Calculated properties

Within r²SCAN, Ag₂BeCl₄ (I4̄2m, no. 121) is found to have a r2SCAN gap without the coupling of 2.77 eV.
Tl₂USe₂S₂ (Immm, no. 71) was studied in r²SCAN, where its r2SCAN gap without the coupling equals 0.28 eV.
SnP₄O₁₂ (C2/c, no. 15) was studied in r²SCAN, where its r2SCAN gap without the coupling equals 4.56 eV.
RbLi₂Br₃ (Immm, no. 71) was studied in r²SCAN, where its r2SCAN gap without the coupling equals 5.05 eV.
Cs₂SiOS₂ (P1̄, no. 2) was studied in r²SCAN, where its r2SCAN gap without the coupling equals 3.92 eV.
Within r²SCAN, Sr₂ZnBr₆ (P2₁/c, no. 14) is found to have a r2SCAN gap without the coupling of 4.21 eV.
Tl₂SnTeO₆ (P3̄1c, no. 163) was studied in r²SCAN, where its r2SCAN gap without the coupling equals 2.50 eV.
Na₄CaSi₂Te₆ (C2, no. 5) was studied in r²SCAN, where its r2SCAN gap without the coupling equals 2.30 eV.
Within r²SCAN, Sr3ZnON2 (P4/mmm) is found to have a r2SCAN gap without the coupling of 1.25 eV.
Within r²SCAN, BaZnOS (barium zinc oxysulfide) (Cmcm, no. 63) is found to have a r2SCAN gap without the coupling of 2.69 eV. Experiment gives BaZnOS (Cmcm) a band gap of 3.9 eV (powder, diffuse reflectance).
Within r²SCAN, Rb₂CdThSe₄ (P2/m, no. 10) is found to have a r2SCAN gap without the coupling of 2.01 eV.
Tl3InO3 (P21/m) was studied in r²SCAN, where its r2SCAN gap without the coupling equals 1.19 eV.
C10H10Cl2 (P21) was studied in r²SCAN, where its r2SCAN gap without the coupling equals 3.86 eV.
Within r²SCAN, Mg₂GaO₂(BO₃) (Pbam, no. 55) is found to have a r2SCAN gap without the coupling of 5.06 eV.
Within r²SCAN, Ra2AsCl (R-3m) is found to have a r2SCAN gap without the coupling of 1.40 eV.
RuPS (P2₁/c, no. 14) was studied in r²SCAN, where its r2SCAN gap without the coupling equals 0.69 eV.